Computed values

PET-OMat-S (machine-learned potential) predicts that SnSiC (space group Imm2) has an average volume per atom of 17.5 Å³/atom.

WC predicts that B2 AuMg (space group Pm-3m) (+2.25% biaxial strain in the (001) plane, other dimensions held) has a frequency of the lowest Γ-point optical mode (negative values denote imaginary frequencies) of 193.8 cm^-1.

r2SCAN predicts that Zr2NbMoN4 (space group Pmm2) has a lattice constant a of 3.039 angstrom, a cell length b of 5.562 angstrom, a cell parameter along the c axis of 5.272 angstrom, a mass per unit volume of 7.963 g cm⁻³ and an average nearest-neighbor distance ⟨d_NN⟩ of 2.229 angstrom.

PBEsol+D3 predicts that CO2 (space group Pna21) has an average volume per atom of 7.4 Å³/atom. In the lab, CO2 (Pa-3) shows a volume of 14.82 Å³/atom (150 K, diffraction).